{"compound": "YSc2InN4", "space_group": "#139", "method": "GGA-PBEsol", "ΔE_f [eV atom⁻¹]": -1.40}
{"compound": "Sn2GeSi", "space_group": "C2/m", "system": "+4.5% biaxial strain in the (100) plane", "method": "GFN1-xTB (tight binding)", "atomic volume [Å³ per atom]": 28.8}
{"compound": "ordered Ga0.5Al1.5O3", "space_group": "#146", "system": "(0001)-plane biaxial strain: -1.5%", "method": "HSE06@PBE", "calculated lowest direct band-gap energy E_dir [eV]": 7.373, "experiment": "Ga0.5Al1.5O3 (alloy, R-3c): band gap = 7.88 eV (film, XPS energy-loss onset)"}
{"compound": "SnSi5", "space_group": "#36", "method": "GFN1-xTB (tight binding)", "lowest Γ-point phonon frequency excluding acoustic modes (imaginary reported as negative) [cm^-1]": 34.07}
{"compound": "cubic strontium titanium trioxide", "system": "+2% axial strain in the [001] direction", "method": "vdW-DF", "m_e* [m_e]": 0.62, "experiment": "SrTiO3 (Pm-3m): electron mass = 1.5 mₑ (a cyclotron mass, at a low temperature, by quantum oscillations, on electron-doped single crystals)"}
{"compound": "RuNiSi2", "space_group": "#123", "method": "GGA-PBEsol", "lattice constant a [angstrom]": 2.908, "lattice constant c [angstrom]": 5.512, "mass density [g/cc]": 7.694, "mean nearest-neighbour (NN) spacing [angstrom]": 2.453, "shortest Si–X distance (X in the first shell) [angstrom]": 2.430, "longest Si bond length in the first coordination shell [angstrom]": 2.920}
{"compound": "AlB3N4", "space_group": "#160", "system": "pressurized to 1 GPa", "method": "rVV10", "lattice constant a [angstrom]": 2.651, "lattice constant c [angstrom]": 37.91, "mass density [g/cc]": 2.493, "mean nearest-neighbour (NN) spacing [angstrom]": 1.563, "shortest B–X distance (X in the first shell) [angstrom]": 1.531, "longest B bond length in the first coordination shell [angstrom]": 1.531}
{"compound": "LiGaC", "space_group": "#194", "method": "GGA-PBE", "elastic tensor component C13 [GPa]": 10.53, "elastic tensor component C44 [GPa]": 24.44, "ν_VRH": 0.262, "longitudinal wave speed c_L in a polycrystal [km s⁻¹]": 5.775, "transverse wave speed c_T in a polycrystalline solid [km s⁻¹]": 3.278, "Debye temperature Θ_D from the average sound velocity [K]": 466.5}
{"compound": "Pd", "space_group": "Fm-3m", "method": "GGA-PBEsol", "electronic density of states near the Fermi level (within about 0.2 eV) [states/eV per atom]": 2.144, "average v_F [10⁵ m/s]": 2.951, "G_Hill [GPa]": 52.78, "VRH Young's modulus [GPa]": 145.9, "elastic tensor component C11 [GPa]": 245.5, "elastic tensor component C12 [GPa]": 185.8, "experiment": "shear modulus = 43.6 GPa (fcc), Young's modulus = 117 GPa (99.5% purity), C11 = 227.1 GPa (single crystal, 300 K), C12 = 176 GPa (cubic, single crystal, 298 K, adiabatic)"}
{"compound": "HfZr2N3", "space_group": "#11", "method": "r²SCAN", "atomic volume [Å³ per atom]": 11.9}
{"compound": "ordered HgS0.5Se0.5", "space_group": "#156", "system": "(0001)-plane biaxial strain: +2.4%", "method": "GGA-PBE", "lattice constant a [angstrom]": 4.432, "lattice constant c [angstrom]": 20.85, "mass density [g/cc]": 7.195, "mean nearest-neighbour (NN) spacing [angstrom]": 2.650, "shortest Hg–X distance (X in the first shell) [angstrom]": 2.602, "longest Hg bond length in the first coordination shell [angstrom]": 2.725}
{"compound": "Co4N (tetracobalt nitride)", "space_group": "#215", "method": "r²SCAN", "remark": "doubtful: it includes the strain energy of another functional's geometry", "ΔE_f [eV atom⁻¹]": 0.36}
{"compound": "Hf3Zr2C5", "space_group": "C2/m", "method": "PET-OMat-S (machine-learned potential)", "remark": "without LO-TO splitting", "highest optical phonon frequency at Γ [cm^-1]": 643}
{"compound": "GaAl2As3", "space_group": "#156", "system": "-1.6% axial strain in the [1-100] direction", "method": "GGA-PBEsol", "lowest Γ-point phonon frequency excluding acoustic modes (imaginary reported as negative) [cm^-1]": 58.76}
{"compound": "ordered Sn0.0625Ge0.0625Si0.875", "space_group": "#111", "method": "rSCAN", "remark": "doubtful: it includes the strain energy of another functional's geometry", "ΔE_f [eV atom⁻¹]": 0.04}
{"compound": "InGaAlP3", "space_group": "#156", "method": "GGA-PBEsol", "remark": "doubtful", "low-frequency dielectric constant": 12.5}